| crystal | symmetry | system | method | remark | result | measured |
|---|---|---|---|---|---|---|
| WAl₃ | Pmm2, orthorhombic | neutral aluminum vacancy (site 1 of 3), Al-rich case, periodic cell with 32 atoms | r2SCAN+SOC | - | defect formation enthalpy ΔHf 1.24 eV | - |
| Hg3STe2 | I-4m2 | (100) surface, 6.7 Å film | LAK | doubtful: it includes the strain energy of another functional's geometry | E_surf 0.18 J/m^2 | - |
| Ba3Ru2ZnO9 | P-3m1 | neutral O vacancy (next to 2 Ru), 30-atom cell | WC | doubtful: the average over energy may be far from the value at the Fermi level itself, and can even change the other way | N(E) within ~0.4 eV of EF 0.676 states/eV per atom | - |
| La3Ni2Ge2 | Immm | (100) surface, 10.6 Å film | DFT-r2SCAN | - | computed VBM–CBM gap 0.00 eV | - |
| ZrCoNiIn | F4̄3m, cubic | - | DFT-r2SCAN | - | unit-cell edge length a 6.300 Å; mass per unit volume 8.597 g/cm3; mean nearest-neighbour distance 2.728 Å; mean nearest-neighbour (NN) distance of zirconium for a coordination number of 8 2.728 Å | - |
| YSc₃Al₂N₆ | P2/m, monoclinic | neutral scandium vacancy (site 2 of 2), 24-site supercell, all Δμ = 0 relative to the elemental phases | rSCAN | doubtful: it includes the strain energy of another functional's geometry | defect formation enthalpy ΔHf 8.53 eV | - |
| ZnAl₃ | P4/mmm, tetragonal | - | rMS-RPBEl | doubtful | Fermi velocity averaged over the Fermi surface 10.52 10⁵ m/s | - |
| ordered Mg₀.₇₅Zn₀.₂₅Pt | C2/m, monoclinic | substitutional indium on the zinc site, 1/4 substitution | rev-vdW-DF2 | doubtful: it includes the strain energy of another functional's geometry | energy of substitution 0.30 eV | - |
| Pb₃CdSSe₃(010) slab | Cm, monoclinic | 8.4 Å thin film | DFT (LDA) | - | ionization potential 5.01 eV | - |
| SrZnGa(112̄0) slab | P6₃/mmc, hexagonal | 4.5 Å thin film | HISS+SOC | doubtful: it includes the strain energy of another functional's geometry | E_surf 0.81 J/m^2 | - |
| 1T-TaS2 | P-3m1 | sheet, 1 layer | rev-vdW-DF2 | - | workfunction 5.25 eV | TaS2 (P-3m1): work function = 5.2 eV |
| Ge2BiGaTe5 | R3m | neutral Bi interstitial, 36-atom cell, from the pure elements | PET-OMAD-S (machine-learned potential) | doubtful: it includes the strain energy of another functional's geometry | defect formation enthalpy ΔHf -0.25 eV | - |
| PtPd3 | P-6m2 | (11-20) surface, 4.1 Å film | DFT-PBEsol | - | E_surf 2.09 J/m^2 | - |
| Pt₉CuZn₂ | P4/mmm, tetragonal | substitutional gold on the zinc site, Au doping level: 25% | vdW-DF2 | - | N(E) within ~0.4 eV of EF 0.828 states/eV per atom | - |
| YRhAu₂(100) slab | I4/mmm, tetragonal | 6.0 Å thin film | r2SCAN+SOC | - | N(E) within ~0.2 eV of EF 0.699 states/eV per atom | - |
| La₂Sb | P4/nmm, tetragonal | neutral antimony vacancy, La-rich case, periodic cell with 24 atoms | DFT (LDA) | doubtful: it includes the strain energy of another functional's geometry | defect formation enthalpy ΔHf 1.83 eV | - |
| Pb2CdO2I2 | C2/m | sheet, 2 layers | rVV10 | - | energy of cleavage 0.44 J/m^2 | - |
| BaZn5 | Cmcm | Ga substituting for Zn (site 2 of 3), 1 in 20 | r2SCAN+D4 | - | N(E) within ~0.4 eV of EF 0.334 states/eV per atom | - |
| InBi₄Te₇ | P3̄m1, trigonal | substitutional tungsten on the bismuth site (site 1 of 2), W doping level: 8.33% | HSE06+D3(BJ) | - | N(E) within ~0.4 eV of EF 0.164 states/eV per atom | - |
| Mn₃Ge | P6₃/mmc, hexagonal | - | DFT-PBEsol | - | N(E) within ~0.4 eV of EF 1.229 states/eV per atom; spin polarization around the Fermi energy 39.83 %; largest local spin magnetic moment μ_spin 1.465 μB | ordered moment = 2.4 μB (D0_19, for Mn, 77 K, composition Mn3.4Ge) |
| La₄Ag₃Zn | P4/mmm, tetragonal | substitutional gold on the zinc site, 1/4 substitution | DFT-r2SCAN | - | energy of substitution -0.95 eV | - |
| Cd₆S₅Se | C222, orthorhombic | neutral cadmium vacancy (next to 4 S), 24-site supercell, all Δμ = 0 relative to the elemental phases | DFT-r2SCAN | - | defect formation enthalpy ΔHf 4.49 eV | - |
| FeCoPtNi₅ | P4/mmm, tetragonal | neutral nickel vacancy (next to 4 Fe and 8 Ni), 32-atom host supercell | DFT-PBEsol | - | N(E) within ~0.4 eV of EF 1.141 states/eV per atom; spin polarization around the Fermi energy -51.42 %; total spin moment ms of the cell 31.81 μB; largest local spin magnetic moment μ_spin 2.882 μB | - |
| ZrPd₂In | P4/mmm, tetragonal | - | DFT-r2SCAN | - | average volume per atom 18.4 Å³/atom | - |